* orthorhombic FePt₂Mn (space group Pmmm, #47): vdW-DF-cx (remark: not the ground state) mean atomic volume 14 A^3/atom
* NaLiMnS2 (space group Cm): PBEsol formation energy per atom -1.0 eV atom⁻¹
* ordered Sb₂S₁.₅Se₁.₅, 2D sheet, isotropic in-plane strain of +2%: SCAN (remark: doubtful) electron affinity χ 4.7 eV
* Ba2Ru2AsPF2 (space group Imma): PBEsol mean atomic volume 20 A^3/atom
* monoclinic PdSnSe₃ (space group C2/m, #12): r²SCAN+rVV10 mean atomic volume 27 A^3/atom
* Zr6Ge2N (space group P-31m), -1% biaxial strain in the (11-20) plane: HSE06 theoretical band gap Eg 0.0 eV
* orthorhombic ordered Cd₀.₂Zn₀.₈S₀.₄Se₀.₆ (space group Imm2, #44), biaxially strained by -3% in the (100) plane: revTPSS theoretical band gap Eg 1.4 eV
* Cu6MgGe (space group P4/mmm): HSE06 (remark: doubtful: it relaxed to a cell whose proportions differ from the given one's by over 8%) theoretical band gap Eg 0.0 eV
* orthorhombic Cd₂ZnSSe₂ (space group Cmc2₁, #36): r2SCAN orientationally averaged effective hole mass (harmonic average) 0.347 m₀
* SnSc2Se2Te2 (space group C2), C2 order: SevenNet-0+D3(BJ) (machine-learned potential) mean atomic volume 28 A^3/atom
* orthorhombic ordered Hf₀.₇₅Ti₀.₂₅O₂ (space group Cmmm, #65): DD-r²SCANH theoretical smallest valence-to-conduction band gap at the same k-point 3.613 eV
* tetragonal Mn₂FeNi₃ (space group P4/mmm, #123): MEAM (force field) minimum optical phonon frequency ω_min at the Γ point (imaginary modes negative) 78.08 1/cm
* Ta2Sn2S7Se (space group P3m1), +3% shear strain between [11-20] and [1-100]: r2SCAN density of states within about 0.4 eV of the Fermi energy 0.301 states/eV per atom
* orthorhombic Ni₃Pd₃AgBi (space group Amm2, #38), in the ferromagnetic phase: r2SCAN density of states within about 0.4 eV of the Fermi energy 0.827 states/eV per atom, spin polarization near EF -50.76 %, highest spin moment of any atom 0.515 μB
* anticotunnite lithium oxide, P = 8 GPa: HSE06 mean atomic volume 7 A^3/atom [measured: Li2O (Fm-3m) at ambient pressure: volume = 8.26 Å³/atom (diffraction)]
* tetragonal Ga₂SnTe (space group I-42d, #122), under uniaxial strain of +1.5% in the [100] direction: PET-OMat-S (machine-learned potential) mean atomic volume 32 A^3/atom